First-principles data

When tetragonal BaZr$_2$Bi$_2$ (I4/mmm, #139) is calculated with r2SCAN+rVV10, the modulus of rigidity (G) is 25.0 GPa, the Young modulus is 64.3 GPa, the Poisson's ratio (μ) is 0.29, the crystal density is 7.85 g/cc, the bulk modulus under hydrostatic loading is 49.7 GPa and the universal anisotropy index A^U is 0.32. When trigonal Mo$_2$C (P$\bar{3}$1m, #162) is calculated with DFT (r2SCAN), the modulus of rigidity (G) is 154 GPa, the Young modulus is 397 GPa, the Poisson's ratio (μ) is 0.29, the crystal density is 9.07 g/cc, the bulk modulus under hydrostatic loading is 312 GPa and the universal anisotropy index A^U is 0.11. Experimentally, Mo2C (Pbcn) has a shear modulus of 139 GPa (ultrasonic pulse-echo), a Poisson's ratio of 0.264 (ultrasonic pulse-echo) and a bulk modulus of 307 GPa (by high-pressure x-ray diffraction). Experimentally, Mo2C (hexagonal (L'3), P63/mmc) has a density of 9.2 g/cm³ (X-ray density). Experimentally, Mo2C (phase not stated) has a Young's modulus of 530 GPa. We ran r2SCAN+U on rhombohedral NiSiF6 (R-3) and found that its modulus of rigidity (G) is 46.2 GPa, its Young modulus is 103 GPa, its Poisson's ratio (μ) is 0.11, its crystal density is 3.86 g/cc, its bulk modulus under hydrostatic loading is 39.5 GPa and its universal anisotropy index A^U is 2.7. We ran r2SCAN+U on BiCoFeO5 (Pbam) and found that its modulus of rigidity (G) is 70.5 GPa, its Young modulus is 185 GPa, its Poisson's ratio (μ) is 0.31, its crystal density is 7.52 g/cc, its bulk modulus under hydrostatic loading is 158 GPa and its universal anisotropy index A^U is 0.39. We ran DFT (r2SCAN) on orthorhombic Mg$_2$VN$_3$ (Cmc2$_1$, #36) and found that its modulus of rigidity (G) is 58.1 GPa, its Young modulus is 153 GPa, its Poisson's ratio (μ) is 0.31, its crystal density is 3.27 g/cc, its bulk modulus under hydrostatic loading is 129 GPa and its universal anisotropy index A^U is 1.2. We ran DFT (r2SCAN) on MgMnRhCu (I-4m2) and found that its modulus of rigidity (G) is 50.0 GPa, its Young modulus is 132 GPa, its Poisson's ratio (μ) is 0.32, its crystal density is 7.24 g/cc, its bulk modulus under hydrostatic loading is 123 GPa and its universal anisotropy index A^U is 3.5. We ran DFT (r2SCAN) on orthorhombic Na$_2$PdSe$_2$ (Cmc2$_1$, #36) and found that its modulus of rigidity (G) is 14.7 GPa, its Young modulus is 38.7 GPa, its Poisson's ratio (μ) is 0.32, its crystal density is 4.58 g/cc, its bulk modulus under hydrostatic loading is 34.7 GPa and its universal anisotropy index A^U is 1.4. We ran DFT (r2SCAN) on hexagonal WNiP$_2$ (P6$_3$/mmc, #194) and found that its modulus of rigidity (G) is 122 GPa, its Young modulus is 305 GPa, its Poisson's ratio (μ) is 0.25, its crystal density is 9.42 g/cc, its bulk modulus under hydrostatic loading is 205 GPa and its universal anisotropy index A^U is 0.17.